HSE06 run on PbAs2O6 (space group P-31m), P = 5 GPa finished: theoretical band gap E_g = 3.7 eV
GW (G0W0@PBE) run on lithium indium oxide (LiInO2) (space group R-3m) finished: theoretical band gap E_g = 3.9 eV [experimental value: LiInO2 (tetragonal, I41/amd): band gap = 4.0 eV (powder, UV-vis diffuse reflectance)]
HSE06@PBE run on Ga3B3N5As (space group Cm) finished: theoretical band gap E_g = 1.5 eV
LDA run on intermetallic TaWCo6 (space group P4/mmm), +0.8% isotropic strain within the (001) plane finished: theoretical band gap E_g = 0.0 eV
PBE run on ordered Ga0.5Al0.5N (space group P3m1), P = 2.5 GPa finished: theoretical band gap E_g = 2.9 eV
PBE+D3(BJ) run on AlGaAsSb (space group R3m), under +3% shear between [1-100] and [11-20] finished: theoretical band gap E_g = 0.2 eV
HSE06@PBE run on Ga3Al3P4As2 (space group Pmm2), +2% uniaxial strain along [010] finished: theoretical band gap E_g = 2.0 eV
LDA run on SnSi5Ge6 (space group P3m1), -3% isotropic strain within the (0001) plane finished: theoretical band gap E_g = 0.0 eV
LAK run on barium bismuth vanadium oxide (Ba2BiVO6) (space group I4/m) finished: theoretical band gap E_g = 1.1 eV
PBEsol run on scandium lead niobium oxide (ScPb2NbO6) (space group Amm2), -4.5% isotropic strain within the (100) plane finished: theoretical band gap E_g = 2.5 eV [experimental value: unstrained ScPb2NbO6 (alloy, Pm-3m): band gap = 3.2 eV (optical absorption edge)]
PBEsol run on tantalum niobium tungsten carbide (Ta2NbW2C5) (space group C2/m), uniaxial strain ε = +0.75% along [001] finished: theoretical band gap E_g = 0.0 eV
HSE06@PBE run on CsTaS3 (space group P63mc) finished: theoretical band gap E_g = 1.3 eV